LAK run on Ta3Mo2CrN6 [No. 156] (remark: doubtful: it includes the strain energy of another functional's geometry) finished: formation energy = -0.6 eV per atom
rSCAN run on β-tin Si [I41/amd] finished: density of states within about 0.2 eV of the Fermi level = 0.338 states/eV per atom, mean Fermi velocity = 13.12 10⁵ m/s
SevenNet-l3i5+D3(BJ) (machine-learned potential) run on BaSrZr2O6 [No. 44], -1% biaxial strain in the (010) plane finished: volume = 14 Å³ per atom
DFT (PBE) run on SnSi7 [No. 215], -0.5% biaxial strain in the (001) plane finished: energy relative to the unstrained cell = 0.510 meV/atom, mean in-plane stress, positive in tension = -0.736 GPa
rSCAN run on SnCdSSe [R3m], on the lattice of SnGeSSe finished: calculated smallest direct gap = 1.001 eV
PET-OMat-S (machine-learned potential) run on α-elemental tin [No. 227] finished: volume = 37 Å³ per atom; vs lab value: volume = 34.19 Å³/atom (diffraction)
r2SCAN meta-GGA run on Pd2Ge [P63/mmc] finished: formation energy = -0.4 eV per atom
PET-OMat-S (machine-learned potential) run on In2GaAlN4 [No. 156], at 3 GPa (remark: without LO-TO splitting) finished: highest zone-center phonon = 761 cm⁻¹
DFT (PBE) run on SrCaCu2Sb2 [P-3m1], -2% uniaxial strain along [0001] finished: energy relative to the unstrained cell = 1.735 meV/atom, uniaxial stress, positive in tension = -1.069 GPa
PET-OMat-S (machine-learned potential) run on Mg3Se2Te [No. 156], -0.75% biaxial strain in the (0001) plane finished: energy relative to the unstrained cell = 0.746 meV/atom, mean in-plane stress, positive in tension = -0.542 GPa
DFT (PBE) run on SrCaHf2O6 [No. 38] finished: electron effective mass = 0.66 electron masses
GFN1-xTB (tight binding) run on B2NP [No. 25], at 1 GPa finished: electron effective mass = 0.56 electron masses